Simulation summary

| Crystal | Space group | System | Theory | Remark | Result | lab value |
|---|---|---|---|---|---|---|
| MnFe4SiB2 | I4/mcm | - | r²SCAN | - | maximum local magnetic moment 2.58 μ_B; J_s 1.63 T; absolute spin polarisation at the Fermi level 18 %; E(lowest non-FM order) − E(FM) 53 meV per magnetic atom | MnFe4SiB2 (alloy, tetragonal Cr5B3 type, I4/mcm): saturation moment per atom = 1.065 μB (5 K, SQUID magnetometry) |
| NaGaGe2O6 pyroxene | - | - | HSE06 | - | computed min. direct gap 5.00 eV; computed E_g^SOC 4.83 eV; crystal density 4.81 g/cm^3; energy above the lowest-energy combination of other phases 6 meV per atom | - |
| BeIn2O4 | Pnma | - | Boltzmann equation in r2SCAN | - | relative coherence contribution to the lattice thermal conductivity at 300 K (BTE, r2SCAN) 3.11 %; ratio of largest to smallest principal lattice thermal conductivity at 300 K from the phonon Boltzmann equation at the r²SCAN level 1.52; minimum principal component of κ_ph(300 K) from the BTE at the r²SCAN level 10.43 W m⁻¹ K⁻¹; r2SCAN Boltzmann-equation mean phonon linewidth relative to frequency at 300 K 1.64 %; direction-averaged lattice contribution to the thermal conductivity at 300 K from Boltzmann transport theory at the r2SCAN level 12.73 W m⁻¹ K⁻¹ | - |
| Zr2Co2Zn | Immm | - | r2SCAN+rVV10, from the Fermi surface | - | average plasma frequency ω_p 3.22 eV | - |
| Y4InN3 | P63/mmc | - | Boltzmann equation in r2SCAN | - | relative coherence contribution to the lattice thermal conductivity at 300 K (BTE, r2SCAN) 3.00 %; mean phonon Γ/ω (r2SCAN, 300 K) 1.5 % | - |
| LaGaOS2 | Pbcm | - | r²SCAN | - | incompressibility 85 GPa | - |
| orthoferrite TmFeO3 | - | - | r2SCAN+U+rVV10 | - | G-modulus 96 GPa; Young modulus 249 GPa | - |
| Ra3TiTa4O15 | Pc | (010) surface plane | r²SCAN | - | surface formation energy 1.26 J m⁻² | - |
| Ti4C3S | P63/mmc | - | r2SCAN+rVV10 | - | total magnetic moment per atom 0.00 μB/atom | - |
| Heusler ScNi2In | - | - | r²SCAN | - | incompressibility 133 GPa | - |
| Mg3MnTe4 | P-43m | - | r²SCAN | - | crystal density 3.98 g/cm^3; energy above the lowest-energy combination of other phases 12 meV per atom; E_coh 3.12 eV/atom | - |
| chalcopyrite AgGaS2 | I-42d | - | PBE0 | - | E_g^PBE0 2.91 eV | band gap = 2.62 eV (298 K) |
| MgNiIr | P4322 | - | r²SCAN | - | G-modulus 80 GPa; Young modulus 208 GPa | - |
| CsLa2CuSe4 | Cmcm | - | HSE06 | - | computed band gap E_g 1.88 eV | - |
| ScZrN2 | R-3m | - | r2SCAN with the coupling to phonons | - | linear specific heat coefficient γ_el (r2SCAN, incl. any SOC correction) 3.53 mJ/(mol K²) | - |
| Ba2WO5 | Pnma | - | r2SCAN with independent particles and HSE06's gap, where absorption reaches 1 per μm | by direct transitions alone, 0.08 eV above the indirect gap | optical absorption edge taken at α = 1 μm⁻¹ 4.44 eV | - |
| Zr4N5 | C2/m | - | isotropic Eliashberg theory in r2SCAN | - | isotropic Eliashberg T_c 8.0 K | - |
| ThRh2Cu | P4/mmm | - | Eliashberg theory (on r2SCAN's linear response, with PBEsol's spin-orbit correction) | - | linear specific heat coefficient γ_el (r2SCAN, incl. any SOC correction) 4.19 mJ/(mol K²); anisotropic Migdal–Eliashberg critical temperature T_c (r²SCAN, SOC-corrected where applicable) 0.0 K; electron-phonon coupling strength from r²SCAN with any correction for spin-orbit interaction 0.23; r2SCAN-based isotropic Migdal–Eliashberg critical temperature corrected for spin-orbit interaction where applicable 0.0 K; electron–phonon coupling constant times mean square phonon energy 45.6 meV²; r2SCAN logarithmically averaged phonon energy ħω_log, with the spin-orbit coupling correction if any 12.6 meV | - |
| Al2SnTe | I-42d | - | r²SCAN | - | mean atomic volume 30.4 Å3/atom | - |
| ordered Zr0.5Ti0.5N | R-3m | - | linear response in PBEsol | - | electron-phonon interaction constant λ 0.682 | - |
| ReB2-type OsB2 | - | - | rev-vdW-DF2 | - | ΔH_f -0.19 eV/atom | - |
| AgCuZnSnTe4 | I-4 | - | HSE06 with spin-orbit coupling | - | E_inv (HSE06, negative for inverted bands) 0.41 eV | - |
| LiNbO3-type ZnSnO3 | R3c | - | r2SCAN+rVV10 | - | incompressibility 199 GPa | - |
| CuIn3Sb2Te2 | P-4m2 | - | Boltzmann equation in r2SCAN+rVV10 | - | relative coherence contribution to the lattice thermal conductivity at 300 K (BTE, r2SCAN) 1.07 %; ratio of largest to smallest principal lattice thermal conductivity at 300 K from the phonon Boltzmann equation at the r²SCAN level 1.29; minimum principal component of κ_ph(300 K) from the BTE at the r²SCAN level 5.83 W m⁻¹ K⁻¹; r2SCAN Boltzmann-equation mean phonon linewidth relative to frequency at 300 K 1.36 %; direction-averaged lattice contribution to the thermal conductivity at 300 K from Boltzmann transport theory at the r2SCAN level 6.97 W m⁻¹ K⁻¹ | - |